Calculations on ordered Ca₂NCl₀.₅I₀.₅ [P-6m2, No. 187] (under uniaxial strain of -3% in the [11-20] direction) with LDA yield a lowest optical phonon frequency at Γ (imaginary shown as negative) of 69.27 1/cm.

With WC, we obtain for Pb₂CdS₃ [P-3m1, No. 164] (remark: doubtful) an average electron effective mass of 0.26 m₀.

With DD-RSH-CAM, we obtain for RbCdGaBr6 [P312] (on the lattice of RbCdInBr6) a computed smallest valence-to-conduction band gap at the same k-point of 5.300 eV.

Calculations on ZrPb₂ [Cmcm, No. 63] with LAK yield a DOS near E_F (about ±0.2 eV) of 0.339 states/eV per atom.

Calculations on TaAgAl [Imma, No. 74] with RPA@r2SCAN yield a formation energy per atom of 0.0 eV per atom.

With PBEsol, we obtain for Ca₇MgSi₄ [P-43m, No. 215] a formation energy per atom of -0.4 eV per atom.

Calculations on K2Ba2BiSb [P-4m2] with r2SCAN yield a static ε_r of 9.

With r2SCAN, we obtain for RuGa₂ [P4/mmm, No. 123] a V/N of 17 Å3/atom.

With DD-PBE0, we obtain for Ag2InGaSe2Te2 [C2] (+1% biaxial strain in the (001) plane) a computed smallest valence-to-conduction band gap at the same k-point of 0.848 eV.

Calculations on ordered Sr₁.₅Ca₀.₅SO [Cmmm, No. 65] with MACE-MPA-0+D3(BJ) (machine-learned potential) yield a V/N of 22 Å3/atom.

Calculations on Na3AuO [Pm-3m] with BLYP+D3(BJ) yield a lowest optical phonon frequency at Γ (imaginary shown as negative) of 109.6 1/cm.

With r2SCAN+SOC, we obtain for Sc₄RhPd₃ [P4/mmm, No. 123] a V/N of 18 Å3/atom.

Calculations on ordered MgS₀.₂₅Se₀.₅Te₀.₂₅ [P-4m2, No. 115] with PET-OMAD-S (machine-learned potential) yield a V/N of 27 Å3/atom.

With PET-OMAD-S (machine-learned potential), we obtain for ZrTaN2 [P-3m1] a formation energy per atom of -1.3 eV per atom.

Calculations on Pb₂AlTaO₆ [Pmm2, No. 25] with TASK yield a computed smallest valence-to-conduction band gap at the same k-point of 2.457 eV.

Calculations on MgSn₂S₃ [Immm, No. 71] with PBEsol yield a formation energy per atom of -0.8 eV per atom.

With MACE-MPA-0+D3(BJ) (machine-learned potential), we obtain for pseudocubic Si3P4 [P-43m] (+1.5% biaxial strain in the (110) plane, other dimensions held) an energy relative to the unstrained structure of 5.132 meV per atom and a direction-averaged in-plane stress σ_ip (positive for tension) of 2.870 GPa.

With LDA (VWN), we obtain for Ga₄B₂As₃Sb₃ [P3m1, No. 156] (+1.5% isotropic strain within the (0001) plane) a computed band gap of 0.0 eV.

With r2SCAN, we obtain for Mg₃HfTi₂Zr₃Pd₃ [Cmm2, No. 35] a mean interatomic distance between titanium and its 13 nearest neighbouring atoms of 2.986 Å.

Calculations on Mg₂Cu₃As [R-3m, No. 166] with MACE-MPA-0 (machine-learned potential) yield a lowest optical phonon frequency at Γ (imaginary shown as negative) of 75.00 1/cm.

With r2SCAN, we obtain for monoclinic indium tantalate (+1% isotropic strain within the (001) plane) a V/N of 12 Å3/atom. In experiments on unstrained InTaO4 (P2/c), the volume is 11.98 Å³/atom (diffraction).

Calculations on tetragonal barium peroxide [I4/mmm, No. 139] (under uniaxial strain of -0.75% in the [001] direction) with r2SCAN (remark: doubtful: two programs disagree under PBEsol) yield a c-axis length of 6.807 Å, a mean distance to the closest neighbouring atom of 1.873 Å and a minimum first-shell coordination distance d_min of Ba of 2.664 Å. Experimentally, unstrained BaO2 (C11, tetragonal, I4/mmm) has a = 3.816, c = 6.851 Å.

Calculations on ordered PbS₀.₈Se₀.₂ [R3m, No. 160] (in the Hg₅S₄Se lattice) with MACE-MPA-0 (machine-learned potential) yield a lowest optical phonon frequency at Γ (imaginary shown as negative) of -42.14 1/cm.

With PBEsol, we obtain for Ba₂SrRuS₆ [I4/m, No. 87] a magnetic moment of 0.1 μB per atom.